Computed values

Q: What does r2SCAN give for B₄N₂PAs (P3m1) (applied [112̄0]–[0001] shear of +2.25%) (remark: without LO-TO splitting)?
A: The ω_max(Γ) is 1003 cm⁻¹.

Task: estimate the r2SCAN result for Zn₂LuSbSO₅ (P1) (remark: without LO-TO splitting).
Answer: ω_max(Γ) 668 cm⁻¹

Task: estimate the PET-OMAD-S (machine-learned potential) result for 3R-silver aluminum oxide (at p = 12 GPa) (remark: without LO-TO splitting).
Answer: ω_max(Γ) 742 cm⁻¹
Experiment gives AgAlO2 (3-layer polytype, R-3m) at ambient pressure a highest zone-centre phonon of 711 cm⁻¹ (powder, Raman).

Task: estimate the PBEsol result for Ga₄V₂Ti (I4/mmm) (remark: without LO-TO splitting).
Answer: ω_max(Γ) 322 cm⁻¹

Q: What does r2SCAN give for AlGa₄SbAs₄ (R3m) (remark: without LO-TO splitting)?
A: The ω_max(Γ) is 344 cm⁻¹.

Q: What does PBEsol give for SrGa2S2Se2 (Cccm) (remark: without LO-TO splitting)?
A: The ω_max(Γ) is 368 cm⁻¹.

Task: estimate the rVV10 result for Ti2Nb2SeS (Imma) (+1.12% shear strain between [010] and [001]) (remark: without LO-TO splitting).
Answer: ω_max(Γ) 312 cm⁻¹

Task: estimate the r2SCAN result for Cu₂Ni₃La (P6/mmm) (+1.2% (0001) biaxial strain) (remark: without LO-TO splitting).
Answer: ω_max(Γ) 291 cm⁻¹

Q: What does PET-OMAD-S (machine-learned potential) give for AlIn₂PAs₂ (Cm) (remark: without LO-TO splitting)?
A: The ω_max(Γ) is 405 cm⁻¹.

Task: estimate the PET-OMAD-S (machine-learned potential) result for PdPtCa₂ (Fm3̄m) (remark: without LO-TO splitting).
Answer: ω_max(Γ) 220 cm⁻¹

Task: estimate the MACE-MPA-0 (machine-learned potential) result for Al₂CoY (Cmcm) (remark: without LO-TO splitting).
Answer: ω_max(Γ) 317 cm⁻¹

Q: What does r2SCAN+D3(BJ) give for CdI2-type hafnium(IV) selenide (remark: without LO-TO splitting)?
A: The ω_max(Γ) is 222 cm⁻¹.

Task: estimate the PBEsol+D3(BJ) result for silver monofluoride (P6₃/mmc) (remark: doubtful: it relaxed to a cell whose proportions differ from the given one's by over 8%; without LO-TO splitting).
Answer: ω_max(Γ) 349 cm⁻¹

Task: estimate the PBEsol result for TiBaAs₂ (P6₃/mmc) (+3.6% (0001) biaxial strain) (remark: without LO-TO splitting).
Answer: ω_max(Γ) 236 cm⁻¹

Task: estimate the PBEsol result for LuCu4In (F-43m) (+3.6% biaxial strain in the (001) plane, other dimensions held) (remark: without LO-TO splitting).
Answer: ω_max(Γ) 247 cm⁻¹

Task: estimate the HSE12s result for CaSc2Rh3 (P4/mmm) (remark: without LO-TO splitting).
Answer: ω_max(Γ) 292 cm⁻¹

Q: What does PBEsol give for Cu₄Ti₃ (I4/mmm) (+2% (001) biaxial strain) (remark: without LO-TO splitting)?
A: The ω_max(Γ) is 315 cm⁻¹.

Task: estimate the HISS result for Ga₂Au₂S₃Se (C2) (remark: without LO-TO splitting).
Answer: ω_max(Γ) 369 cm⁻¹

Q: What does r2SCAN+D3(BJ)-ATM give for LiNbO3-type zinc metatitanate (remark: without LO-TO splitting)?
A: The ω_max(Γ) is 788 cm⁻¹.

Q: What does LDA give for HP1-silicon(IV) sulfide (P2₁/c) (under uniaxial strain of +2.4% in the [010] direction) (remark: without LO-TO splitting)?
A: The ω_max(Γ) is 590 cm⁻¹.
As measured, unstrained SiS2 (bulk chain structure of edge-sharing tetrahedra, Ibam) has a highest zone-centre phonon of 630 cm⁻¹ (Raman).

Task: estimate the HISS+SOC result for CsSiS₃ (P1̄) (constrained to the CsSiSe₃ lattice) (remark: without LO-TO splitting).
Answer: ω_max(Γ) 676 cm⁻¹

Q: What does PET-OMat-S (machine-learned potential) give for Cu₂Pt₃Ba (P6/mmm) (remark: without LO-TO splitting)?
A: The ω_max(Γ) is 231 cm⁻¹.

Task: estimate the r2SCAN result for GaMn₂Ti (Fm3̄m) (-2.4% (001) biaxial strain) (remark: doubtful; without LO-TO splitting).
Answer: ω_max(Γ) 253 cm⁻¹

Task: estimate the CHGNet 0.3.0 (machine-learned potential) result for NiSrSi (P4/nmm) (+1% (001) biaxial strain) (remark: doubtful: it relaxed to a cell whose proportions differ from the given one's by over 8%; without LO-TO splitting).
Answer: ω_max(Γ) 260 cm⁻¹

Q: What does PBEsol give for Zn₂Ag₃Ca (Cmmm) (remark: without LO-TO splitting)?
A: The ω_max(Γ) is 218 cm⁻¹.

Q: What does SevenNet-l3i5+D3(BJ) (machine-learned potential) give for 1T-platinum(IV) sulfide (-3% (101̄0) biaxial strain) (remark: without LO-TO splitting)?
A: The ω_max(Γ) is 315 cm⁻¹.
When PtS2 (P-3m1) is measured, the highest zone-centre phonon is 343 cm⁻¹ (film, Raman).

Task: estimate the r2SCAN result for CuSiSbS (R3m) (remark: without LO-TO splitting).
Answer: ω_max(Γ) 539 cm⁻¹

Q: What does r2SCAN give for Tl₂VF₄ (I4/mmm) (remark: without LO-TO splitting)?
A: The ω_max(Γ) is 462 cm⁻¹.

Q: What does PBEsol give for HgCd₂SSe₂ (P3m1) (remark: without LO-TO splitting)?
A: The ω_max(Γ) is 254 cm⁻¹.

Q: What does MACE-MPA-0+D3(BJ) (machine-learned potential) give for TaHfLuO₆ (P4₂nm) (remark: without LO-TO splitting)?
A: The ω_max(Γ) is 811 cm⁻¹.

Task: estimate the PBEsol result for Na3H2At (I4/mmm) (+2% biaxial strain in the (001) plane, other dimensions held) (remark: without LO-TO splitting).
Answer: ω_max(Γ) 754 cm⁻¹

Q: What does r2SCAN+D3(BJ) give for Hf₄S₅Te₃ (Pm) (under uniaxial strain of +0.8% in the [100] direction) (remark: without LO-TO splitting)?
A: The ω_max(Γ) is 316 cm⁻¹.